First-principles data

According to rev-vdW-DF2, ZnIn2P2Cl2 (R3m) has a density of electronic states g(E) within roughly 0.4 eV on either side of the Fermi level of 0.361 states/eV per atom. According to DFT-LDA, rhombohedral IrPt<sub>2</sub>NiSi<sub>2</sub> (R-3m, No. 166) has a density of electronic states g(E) within roughly 0.2 eV on either side of the Fermi level of 0.605 states/eV per atom. At the rev-vdW-DF2 level, SnZnS2 (R-3m) (+1% uniaxial strain along [0001]) shows a length of lattice vector a of 3.843 Å, a cell length c of 47.16 Å, a volumetric mass density of 4.099 g cm⁻³, a mean nearest-neighbour (NN) spacing of 2.466 Å, a shortest Zn–neighbor distance in the first coordination shell of 2.299 Å and a longest Zn bond length in the first coordination shell of 2.299 Å. At the DFT (PBEsol) level, monoclinic HfTi<sub>2</sub>NiSi<sub>4</sub> (Pm, No. 6) shows a volume of 14.4 Å^3/atom. According to EAM (force field), tetragonal TiTaW<sub>2</sub>Mo<sub>4</sub> (P4/mmm, No. 123) (+0.75% isotropic strain within the (001) plane) has a volume of 16.4 Å^3/atom. At the DFT (PBEsol) level, cubic AgCuCoSn (F-43m, No. 216) (at 7.5 GPa) (remark: doubtful) shows a net spin moment of 0.00 Bohr magnetons per atom. At the MACE-MPA-0 (machine-learned potential) level, orthorhombic K<sub>2</sub>SnO<sub>2</sub> (Immm, No. 71) shows a B<sub>0</sub> of 28 GPa. As measured, ScBO3 (R-3c) has a volume of 9.93 Å³/atom (diffraction). At the r2SCAN meta-GGA level, calcite-type ScBO<sub>3</sub> shows a volume of 10.0 Å^3/atom. At the PBE+U level, monoclinic Ge<sub>2</sub>V<sub>3</sub>O<sub>8</sub> (P2<sub>1</sub>/c, No. 14) shows a largest on-site spin moment of 2.660 μB. At the PET-OMat-S (machine-learned potential) level, CdHgS2 (P3m1) shows an elastic stiffness c44 of 14.34 GPa. At the GLLB-SC level, trigonal ordered Cd<sub>0.25</sub>Zn<sub>0.75</sub>S (P3m1, No. 156) ([0001]–[11-20] shear strain: +6.75%) shows an effective mass of electrons of 0.19 m0. At the GW (G0W0 from PBEsol) level, Al3BN4 (P-43m) (+3.6% biaxial strain in the (001) plane, other dimensions held) shows a theoretical VBM–CBM gap of 4.38 eV.